DFT results

Calculations on sulfur dioxide (#41) with HSE06 yield a calculated least direct gap of 4.87 eV.

Calculations on a Ge1 La2 Ni4 Sb3(1 0 0) slab (#115) (without spin polarization) with r2SCAN yield a surface energy of 1.03 J/m².

With r2SCAN, we obtain for a Cu4 Si3 Y1(1 0 2) slab (#123) a work function of 4.29 eV.

Calculations on rooseveltite (bismuth arsenate) with HSE06 yield a calculated least direct gap of 4.95 eV and a calculated band gap with spin-orbit coupling of 4.31 eV.

With r2SCAN, we obtain for a Mg1 N4 Zr3(1 0 0) slab (#139) a work function of 2.06 eV.

With r2SCAN, we obtain for a Mg1 Pd1 Te1(1 1 0) slab (#216) an adsorption energy of H by r2SCAN of -0.07 eV, an adsorption energy of OH by r2SCAN of -1.04 eV and an adsorption energy of H less that of OH by r2SCAN of 0.97 eV.

With r2SCAN, we obtain for KVMoO6 (Pnma) a volume of 14.3 Å³ per atom.

With r2SCAN, we obtain for Cu1 Dy1 Pb1 Se3 (#62) (remark: 4f moments left out) a net magnetic moment of 0.00 μB per atom.

Calculations on an Al2 Ca1 Ge2(10-11) slab (#164) with r2SCAN yield a work function of 3.57 eV.

Calculations on LaB6 (Pm-3m) with r2SCAN+rVV10 yield a bulk modulus of 183 GPa. Experimentally, LaB6 (Pm-3m) has a bulk modulus of 170 GPa (200 K, from elastic constants).

With r2SCAN+rVV10, we obtain for a neutral Ca vacancy in Ca4Bi2O (I4/mmm) a change of the net moment by a vacancy of 0.00 μB.

Calculations on Mg3Pd3Au2 (Pbam) with r2SCAN yield a density of 10.17 g/cm³, an energy above competing phases of 3 meV/atom, a cohesive energy of 3.66 eV/atom and a states at Fermi level of 0.27 per eV per atom.

Calculations on calcite-type indium borate (#167) with r2SCAN, at 300 K with vibrations yield a volume at 300 K with vibrations by r2SCAN of 10.59 Å³ per atom. Measurements on InBO3 (R-3c) find a volume of 10.36 Å³/atom (296 K, diffraction).

With r2SCAN+rVV10, we obtain for Br7 Re3 Se7 (#159) a bulk modulus of 15 GPa.

With G0W0 with spin-orbit coupling, we obtain for Bi4 Ge1 S7 (#164) a calculated band gap of 0.72 eV.

Calculations on Tl_Cd in ordered Mg0.25Cd0.75S (#215) with the study of a defect (r2SCAN+rVV10, against HSE06's band edges, with one trapped carrier's self-interaction removed) yield a defect's formation energy in mid-gap, under the growth that favours it of 0.21 eV.

With RPBE, we obtain for a P1 Sn3 Zr5(10-10) slab (#193) (slab: large) an adsorption energy of H by RPBE of -0.757 eV.

Calculations on Cu16 Ga15 Mn1 S8 Se24 (#1) with r2SCAN yield a largest atomic moment of 4.07 μB, a magnetisation of 0.04 T, a size of the spin polarisation at Fermi level of 68 % and a lead of parallel spins over the best other order of 6 meV per magnetic atom.

Calculations on La1 Te4 Tl1 (#125) with r2SCAN+rVV10 yield a net magnetic moment of 0.00 μB per atom.

Calculations on the (103) surface of HgZn3Te4 (I-42m) with r2SCAN yield a surface energy of 0.39 J/m².

Calculations on B_i in B18 Ba2 Sr1 (#123) with r2SCAN yield a binding energy of one added B atom of -3.53 eV, a volume that one added B atom takes up of 5.2 Å³ and a change of the cell's net moment with one B atom added of 0.00 μB.

Calculations on FeSi-type RuSi (P213) with HSE06 yield a calculated band gap of 0.74 eV. In experiments on it, the band gap is 0.31 eV (activated resistivity).

Calculations on 10H-ZnS (P63mc) with DD-RSH-CAM with spin-orbit coupling yield a calculated excess of the least direct gap over the band gap by DD-RSH-CAM of 0.00 eV.

With r2SCAN+U, we obtain for Ca1 Fe3 Mg4 O48 P16 (#2) a density of 2.95 g/cm³ and an energy above competing phases of 9 meV/atom.